DFT results

trigonal In2AlN3 [P-3m1, no. 164], -2.4% (0001) biaxial strain, out-of-plane dimension fixed by SG4 -> energy relative to the unstrained cell 21.96 meV/atom, mean in-plane stress, positive in tension -13.64 GPa
tetragonal LaScCu2O2Te2 [P4mm, no. 99], at the lattice parameters of LaYCu2O2Te2 by HSE -> calculated smallest direct gap 1.591 eV
rhombohedral HfSn2S6 [R-3, no. 148] by PET-OMat-S+D3(BJ) (machine-learned potential) -> bulk modulus 41 GPa
tetragonal YScZnAg [P4mm, no. 99] by GGA-PBEsol -> density of states within about 0.2 eV of the Fermi level 0.948 states/eV per atom, mean Fermi velocity 2.531 10⁵ m/s, shear modulus (Hill average) 32.66 GPa, Young's modulus (Hill average) 85.95 GPa, elastic constant C11 102.5 GPa, elastic constant C12 63.75 GPa
rhombohedral Cd2Zn3Te5 [R3m, no. 160] by r²SCANh -> calculated band gap 1.8 eV; vs lab value: Cd0.4Zn0.6Te (alloy, zincblende, F-43m): optical gap 1.7 eV (film, direct, thermally evaporated, annealed at 400 C in Ar, UV-VIS-NIR spectroscopy)
tetragonal Ti3WRu4 [P4/mmm, no. 123] by optB88-vdW -> calculated band gap 0.0 eV
cubic ScHfCo4 [F-43m, no. 216] by r²SCAN -> phonon-limited resistivity at 300 K 36 μΩ cm
tetragonal ScGa4N5 [I4/m, no. 87] by GGA-PBEsol -> shear modulus (Hill average) 136.7 GPa, Young's modulus (Hill average) 339.7 GPa, elastic constant C11 393.9 GPa, elastic constant C12 139.8 GPa, elastic constant C13 153.2 GPa
rhombohedral Sc4Ir2Cu [R-3m, no. 166] by r²SCAN -> density 7.990 g/cm³, mean distance to the nearest neighbour 2.742 Å, lattice constant a 4.538 Å, lattice constant c 21.95 Å, mean distance from the Cu site to its 14 nearest neighbours 2.959 Å
trigonal Th2As2Se [P-3m1, no. 164] by r²SCAN (remark: doubtful) -> mean electronic relative permittivity 14.31, long-wavelength refractive index (mean over directions) 3.783
hexagonal TaInS2 [P-6m2, no. 187], -1.2% [0001] uniaxial strain by GGA-PBEsol -> resistivity times mean free path, ρλ (in the basal plane) 21.06 10⁻¹⁶ Ω m², resistivity times mean free path, ρλ (along c) 37.56 10⁻¹⁶ Ω m², energy relative to the unstrained cell 1.387 meV/atom, uniaxial stress, positive in tension -1.792 GPa
monoclinic AgAuICl [Cm, no. 8] by DFT-LDA -> electron effective mass 0.42 electron masses
orthorhombic Sr2HfO4 [Pbam, no. 55] by PET-OMat-S (machine-learned potential) -> lowest optical phonon at the zone centre (negative if imaginary) 51.71 cm⁻¹
tetragonal YCr2GeSi [I4mm, no. 107] by HSE12s (remark: not the ground state) -> magnetic moment 1.4 μB per atom
ThSi2-type yttrium disilicide [I4_1/amd, no. 141], under biaxial strain of +3% in the (110) plane by r²SCAN+SOC -> volume 20 Å³ per atom; vs lab value: unstrained YSi2 (P6/mmm): volume 17.71 Å³/atom (diffraction)
orthorhombic LaGaSe2 [Pmn2_1, no. 31] by HISS -> bulk modulus 60 GPa